Simulation summary

PBE+D3 run on SnHgSe2 (space group Cm, monoclinic), freestanding sheet, 3-layer finished: electron band mass = 0.25 m_e
PBE run on MnSb, slab model of the (11-20) surface, ~8 Å thick finished: D(E) averaged from about 0.2 eV below to about 0.2 eV above EF = 0.646 states/eV per atom, spin polarisation near the Fermi level = -8.52 %, max. atomic spin moment ms = 3.378 μ_B
PBEsol run on Pd finished: V/N = 14.6 Å³ per atom [measured: volume 14.75 Å³/atom (diffraction)]
PBEsol run on K2Y2SO3 (space group Pm, monoclinic) finished: mean S–neighbor distance (3 nearest neighbors) = 2.706 Å, mean O–neighbor distance (3 nearest neighbors) = 2.302 Å
r2SCAN run on Co3PtSi4 (space group R3, rhombohedral) (remark: doubtful: the average over energy may be far from the value at the Fermi level itself, and can even change the other way) finished: D(E) averaged from about 0.4 eV below to about 0.4 eV above EF = 0.341 states/eV per atom
HSE06@PBE run on antifluorite Na2S (space group Fm-3m, cubic), (110) facet, 13.9 Å thin film finished: IP = 5.32 eV
PET-MAD-S 1.6 (machine-learned potential) run on Zr3WRu2Si3 (space group Amm2, orthorhombic) finished: V/N = 16.1 Å³ per atom
PBE run on Na6AgAuO2 (space group Fm-3m, cubic) finished: V/N = 20.0 Å³ per atom
PBE run on ordered HfNiSi0.75Ge0.25 (space group P-43m, cubic) finished: formation energy from the elements = -0.78 eV per atom
PBEsol run on LaNiBP (space group P4/nmm) finished: C33 = 223.8 GPa, C44 = 24.03 GPa
PBE run on NiAs-type VP (space group P63/mmc), (10-10) surface, 10.9 Å film finished: spin polarisation near the Fermi level = 7.30 %
PBEsol run on Zr2N (space group P42/mnm) finished: D(E) averaged from about 0.4 eV below to about 0.4 eV above EF = 0.528 states/eV per atom
PBEsol run on C40 TaGe2 finished: D(E) averaged from about 0.2 eV below to about 0.2 eV above EF = 0.368 states/eV per atom
MACE-MPA-0 (machine-learned potential) run on ordered Na0.5Li0.5Pt2 (space group F-43m, cubic), neutral platinum antisite on the lithium site (PtLi), 24 atoms per supercell, pure elements as reference finished: energy of formation = 2.37 eV
HSE06@PBE run on ordered CdSe0.5Te0.5 (space group P3m1, trigonal), (11-20) facet, 4.4 Å thin film finished: calculated electronic band gap = 2.95 eV
SevenNet-0 (machine-learned potential) run on ordered FeSe0.75S0.25, freestanding sheet (remark: doubtful: the cell and its end members may not have kept one structure) finished: mixing energy relative to isostructural FeS and FeSe sheets = -13.08 meV atom⁻¹